Calculated properties

formula  space group  system  functional  remark  result  expt.
tetragonal ordered Mg0.8Cd0.2S  I-4m2  -  DFT (PBEsol)  without LO-TO splitting  highest Γ-point phonon frequency 399 cm-1  -
SrSiO3  Pm-3m  -  DFT (r2SCAN)  -  cell volume per atom 9.8 Å³/atom  SrSiO3 (C2/c): volume 14.92 Å³/atom (293 K, diffraction)
MgScAg2  Fm-3m  -  DFT (PBEsol)  -  electronic DOS in a window of about ±0.2 eV centered on the Fermi energy 0.659 states/eV per atom; avg. Fermi velocity vF 5.284 10⁵ m/s; Drude ħω_p (rms average over x, y and z) 5.377 eV; ρ0λ averaged over transport directions 10.25 10⁻¹⁶ Ω m²  -
CaCuZn2  R3m  -  hybrid DFT (HSE06)  without LO-TO splitting  highest Γ-point phonon frequency 207 cm-1  -
tetragonal Ca1 Ge1 O1  P4/nmm  -  hybrid DFT (HSE06)  -  electronic DOS in a window of about ±0.2 eV centered on the Fermi energy 0.232 states/eV per atom  -
LaNiBi  F-43m  -  PBEsol+DMFT  -  computed band gap 0.28 eV  -
tetragonal ordered Cd0.75Mg0.25Se  I-42m  -  DFT (PBEsol)  -  cell volume per atom 27.6 Å³/atom  -
orthorhombic gallium sesquiselenide  Imm2  -  DFT (PBEsol)  -  computed Eg^dir 0.630 eV  Ga2Se3 (α, sphalerite, F-43m): smallest direct gap 2.1 eV
orthorhombic At1 Cl2 Li3  Imm2  -  DFT (PBEsol)  -  static dielectric constant ε0 5.7  -
monoclinic Ge1 La4 P1 Te2  P2/m  -  optPBE-vdW  -  electronic DOS in a window of about ±0.4 eV centered on the Fermi energy 0.370 states/eV per atom  -
AgAlTe2  P3m1  -  AM05  -  lowest q = 0 optical phonon frequency ν_opt (minus sign if imaginary) 57.91 cm-1  -
Mn2CdZnO4  I-42m  on the lattice of Mg2CdZnO4  hybrid DFT (HSE06)  doubtful  computed band gap 0.29 eV  -
Ba2LuPO6  Fm-3m  -  DFT (r2SCAN)  -  formation enthalpy -3.02 eV per atom  -
Ga3AlN4  Amm2  -1.5% uniaxial strain along [001]  DFT (r2SCAN)  -  elastic strain energy 1.430 meV/atom; stress along the uniaxial loading direction (positive for tension) -2.560 GPa  -
rhombohedral ordered HgS0.5Se0.5  R3m  -  DFT (r2SCAN)  -  lowest q = 0 optical phonon frequency ν_opt (minus sign if imaginary) 19.12 cm-1  -
orthorhombic ordered Hf0.5Zr0.25Ti0.25N  Pmm2  -  DFT (r2SCAN)  -  cell length a 3.174 angstrom; unit-cell parameter b 4.482 angstrom; unit-cell edge length c 6.343 angstrom; ρ 10.16 g cm⁻³; average nearest-neighbour interatomic distance 2.218 angstrom  -